hybrid DFT (HSE06) predicts that 4H-GeC in P63mc (+1% biaxial strain in the (0001) plane) has a calculated E_gap of 3.09 eV. HSEsol gives Y3In2N5 in R-3m a calculated E_gap of 2.46 eV. WC predicts that zinc blende aluminum antimonide (+3% biaxial strain in the (110) plane, other dimensions held) has a calculated E_gap of 0.63 eV. In experiments on unstrained AlSb (F-43m), the band gap is 1.68 eV (27 K). PBE+D3(BJ) predicts that Hg4Zn4S7Se in P3m1 (remark: doubtful: the gap is so narrow that the bands may be crossed or inverted) has a calculated E_gap of 0.11 eV. DFT (LDA) gives the tungsten chromium boride WCrB8 in C2/m, no. 12 (-4.5% biaxial strain in the (100) plane) a calculated E_gap of 0.00 eV. GW (G0W0@PBEsol) gives the indium gallium aluminum oxide In2GaAlO6 in P-6m2, no. 187 (at 2 GPa) a calculated E_gap of 3.89 eV. rSCAN predicts that the indium gallium aluminum antimonide InGa2AlSb4 in Cm, no. 8 (remark: doubtful: the gap is so narrow that the bands may be crossed or inverted) has a calculated E_gap of 0.07 eV. SCAN predicts that the Ta-W-Mo compound TaWMo2 in P2/m, no. 10 (+1% biaxial strain in the (001) plane) has a calculated E_gap of 0.00 eV. DFT-PBE predicts that Na2PbO2 in C2/c (on the lattice of Ag2PbO2) has a calculated E_gap of 1.73 eV. DFT-PBE predicts that TiSi2O6 in C222 has a calculated E_gap of 4.25 eV. PW91 gives PbSnGe2Si16 in Pm, no. 6 (+3% biaxial strain in the (001) plane) a calculated E_gap of 0.00 eV. DFT (r2SCAN) gives Zr2N2O in P2_1/m, no. 11 a calculated E_gap of 1.38 eV. DFT (LDA) predicts that Ge3Si in P3m1 has a calculated E_gap of 0.00 eV. PBEsol0 gives the copper gallium scandium oxide Cu2GaScO4 in P-3m1, no. 164 (on the lattice of Cu2GaAlO4) a calculated E_gap of 3.79 eV. HSE06@PBE gives the indium aluminum nitride In2AlN3 in P3m1, no. 156 a calculated E_gap of 1.13 eV. hybrid DFT (HSE06) gives ordered ZnS0.5Se0.5 in R3m, no. 160 a calculated E_gap of 2.70 eV. hybrid DFT (HSE06) gives the barium lead titanium oxide BaPbTi2O6 in Amm2, no. 38 a calculated E_gap of 3.48 eV. PBE0@PBE gives cadmium selenate in Cmcm, no. 63 a calculated E_gap of 4.23 eV. DFT (LDA) gives the Ru-Ni-Cu compound RuNi2Cu in Cmmm, no. 65 (on the lattice of CoNi2Cu) a calculated E_gap of 0.00 eV. DFT-PBE predicts that Mn2Rh2SbIn3 in Pm, no. 6 has a calculated E_gap of 0.00 eV. DFT (r2SCAN) gives ReSeTe in P-6m2, no. 187 a calculated E_gap of 0.00 eV. HSE06@PBE predicts that the barium strontium niobium oxide Ba3SrNb2O9 in P-3m1, no. 164 (+6.75% shear strain between [1-100] and [11-20]) has a calculated E_gap of 4.71 eV. GLLB-SC predicts that niobium iron antimonide in F-43m, no. 216 (+1.5% uniaxial strain along [001]) has a calculated E_gap of 1.19 eV. As measured, unstrained NbFeSb (F-43m) has a band gap of 0.51 eV (at an unstated temperature, from high-temperature transport measurements). DFT-PBE gives Ru2AsS in Pmm2, no. 25 (at 10 GPa) a calculated E_gap of 0.00 eV. hybrid DFT (HSE06) predicts that the mercury lead sulfide HgPbS2 in P-6m2, no. 187 has a calculated E_gap of 0.00 eV. DFT-PBE gives the indium aluminum oxide InAlO3 in Cm, no. 8 (-0.75% uniaxial strain along [001]) a calculated E_gap of 1.67 eV. DFT-PBEsol predicts that the zirconium niobium titanium silicide Zr3NbTi4Si8 in Pmm2, no. 25 has a calculated E_gap of 0.00 eV. SCAN predicts that the Mg-Pt compound MgPt in P2_13, no. 198 (-1.5% biaxial strain in the (001) plane) has a calculated E_gap of 0.00 eV. DFT-PBEsol gives fluorite-type nickel disilicide (+3% biaxial strain in the (111) plane, other dimensions held) a calculated E_gap of 0.00 eV. DFT (r2SCAN) predicts that zirconium(IV) sulfide in P-3m1, no. 164 has a calculated E_gap of 0.95 eV. In the lab, it shows a band gap of 1.7 eV (1T). DFT-PBEsol gives ScCo4Si in P-6m2 (+1.2% biaxial strain in the (0001) plane) a calculated E_gap of 0.00 eV. DFT-PBEsol gives ordered InCl0.5Br0.5 in P4/mmm, no. 123 a calculated E_gap of 1.02 eV.